Computed values

HSE06 gives tetragonal InAl2P2As (space group I-4m2, No. 119) (on the lattice of GaAl2P2As) a calculated direct gap E_g,dir of 2.458 eV. r2SCAN gives B2 ScAg (at 2.5 GPa) a volume per atom of 19.4 Å^3/atom. Experimentally, ScAg (Pm-3m) at ambient pressure has a volume of 19.86 Å³/atom (diffraction).